Br3 Cl5 Ti2 [P1] was studied in PET-MAD-S 1.6+D3(BJ) (machine-learned potential), where its ΔHf equals -1.76 eV atom⁻¹.
C1 Mo1 W1 [P2_1/c] was studied in PET-MAD-S 1.6 (machine-learned potential), where its B0 equals 296 GPa.
Within HSEsol, the (100) surface of Ga5As2Sb3 [Imm2] (4.2 Å film) is found to have a calculated band gap Eg of 1.73 eV.
An Al_Si center in Ge1 Si1 Ti2 [Pmmm] (25% Al-doped) was studied in PBEsol, where its electronic DOS in a window of about ±0.4 eV centered on the Fermi energy equals 0.657 states/eV per atom.
A (10-10) slab of Cr1 Pd1 Sb2 (ca. 7 Å thick) was studied in PBEsol, where its unit-cell parameter a equals 4.088 Å, its b lattice parameter equals 5.518 Å, its average nearest-neighbor distance equals 2.672 Å and its vertical distance between the top and bottom atoms equals 5.685 Å.
An In_Al× center in Al1 In1 Se4 Zn1 [I-4] (simulation box of 35 atoms) was studied in r²SCAN, where its calculated widest gap in the density of states around EF equals 1.974 eV and its calculated gap between the highest occupied and lowest unoccupied levels equals 1.974 eV.
Within rev-vdW-DF2, a two-dimensional (2D) nanosheet of Ge1 Se2 Sn1 [Pmc2_1] (2-layer-thick film) is found to have an average nearest-neighbor distance of 2.631 Å, a vertical distance between the top and bottom atoms of 8.442 Å and an average interlayer spacing of 5.613 Å.
Within HSE06@PBE, a sheet of BiSbSeTe2 [Pm] (2 layers) is found to have a calculated minimum direct band gap of 0.685 eV.
Within PBEsol, the (11-20) C2 Si1 Ti1 surface [P6_3mc] (6.4 Å thick film) is found to have a valence band maximum below the vacuum level of 4.49 eV.
Within r²SCAN, ZrTi4N5 [I4/m] is found to have an electronic DOS in a window of about ±0.2 eV centered on the Fermi energy of 0.399 states/eV per atom.
Within r2SCAN+D4, a neutral N interstitial in Ag [Fm-3m] (27-atom cell) (remark: doubtful: the k-mesh, or the interpolation on it, may be too coarse) is found to have an electronic DOS in a window of about ±0.4 eV centered on the Fermi energy of 0.313 states/eV per atom.
the (100) Hf1 Si2 Zr1 surface [Pmn2_1] (7.5 Å thick film) was studied in PBE, where its electronic DOS in a window of about ±0.2 eV centered on the Fermi energy equals 0.451 states/eV per atom.
A Li_Au center (site 1 of 2) in Au1 In2 Sn2 [C2] (site fraction 1/6) was studied in r²SCAN, where its electronic DOS in a window of about ±0.4 eV centered on the Fermi energy equals 0.387 states/eV per atom.
Al4 As2 P1 Sb1 [Cmmm] was studied in LDA, where its calculated band gap Eg equals 0.00 eV.
Within r²SCAN, a (001) film of CaSi (about 10 Å thick, with Sr for the outermost Ca) (remark: doubtful) is found to have an electronic DOS in a window of about ±0.2 eV centered on the Fermi energy of 0.221 states/eV per atom.
A Ge_Si center (9-fold site) in tetragonal Ta5Si3 (16.7% Ge-doped) was studied in PBE, where its electronic DOS in a window of about ±0.4 eV centered on the Fermi energy equals 0.378 states/eV per atom.
A Mo_W× center in Mo3 W1 [P4/mmm] (32-atom simulation cell, W-rich chemical potentials) was studied in PBEsol, where its formation energy E_f equals 0.03 eV.
Within r²SCAN, the (001) surface of beta-SbO2 [C2/c] (9.1 Å film) is found to have a surface energy γ of 1.77 J m-2.
Within rSCAN, the (010) Br2 Cl1 Cs1 Ge1 surface [Cm] (4.0 Å thick film) (remark: doubtful: it includes the strain energy of another functional's geometry) is found to have a surface energy γ of 0.11 J m-2.
Within PBE, the (10-10) anti-NiAs-type NbN surface (10.3 Å thick film) is found to have a surface energy γ of 2.22 J m-2.
Within PBE, the (110) I1 Na1 surface [Fm-3m] (9.1 Å thick film) is found to have an electron affinity χ of 2.51 eV. In experiments on I1 Na1 (Fm-3m), the electron affinity is 1.5 eV.
Within r²SCAN, the (010) Ni1 Pt1 Si2 surface [Pmn2_1] (10.8 Å thick film) (remark: doubtful: it includes the strain energy of another functional's geometry) is found to have a surface energy γ of 1.91 J m-2.
A Fe_Ni center (site 3 of 3) in Al3 Cu1 Ni1 [P3m1] (site fraction 1/9) was studied in PBE (remark: doubtful), where its ΔE_sub equals 0.41 eV.
Within PBE, Hf1 O4 S2 Te2 Zr3 [P1] is found to have a CBM effective mass of 0.91 m₀.
A neutral Cu vacancy (site 2 of 3) in Cu5NiSn2 [Pmm2] (32-atom cell) was studied in PBE, where its average displacement of first-nearest-neighbor atoms away from the defect site equals -0.016 Å and its maximum host-atom displacement Δr_max equals 0.122 Å.
Bi4 Br1 I3 Se4 [Pm] was studied in PET-OMAD-S (machine-learned potential), where its B0 equals 15 GPa.
Within PBE+D3(BJ), a Ge_Ga center in Ga1 S1 [R-3m] ((0001)-oriented, in-plane biaxial strain of +2.4%, 1 of 14 sites doped) is found to have a calculated widest gap in the density of states around EF of 0.528 eV and a calculated gap between the highest occupied and lowest unoccupied levels of 0.000 eV. As measured, Ga1 S1 (3-layer polytype, R-3m) has a band gap of 2.55 eV (film, room-temperature photoluminescence).
A S_Zr× center in S2 Zr1 [P-3m1] (-4.5% biaxial (0001) strain, 27-atom supercell, S-rich conditions) was studied in PBE+D3(BJ), where its formation energy E_f equals 1.12 eV.
Within LDA, B2 N1 P1 [R3m] (remark: doubtful: it includes the strain energy of another functional's geometry) is found to have a ΔHf of -0.43 eV atom⁻¹.
Within r²SCAN, the (100) C1 Mo2 N1 Ti2 surface [Imm2] (8.4 Å thick film) is found to have a workfunction of 3.70 eV.
A (110) film of TiNbRu2 (about 9 Å thick, with Pt for the outermost Ru) was studied in r²SCAN (remark: doubtful), where its electronic DOS in a window of about ±0.2 eV centered on the Fermi energy equals 0.810 states/eV per atom.
A S_Se center in CdI2-type SnSe2 (site fraction 1/18) was studied in HSE06@PBE, where its calculated widest gap in the density of states around EF equals 1.491 eV and its calculated gap between the highest occupied and lowest unoccupied levels equals 1.491 eV. When undoped SnSe2 (trigonal, P-3m1) is measured, the band gap is 0.97 eV (indirect).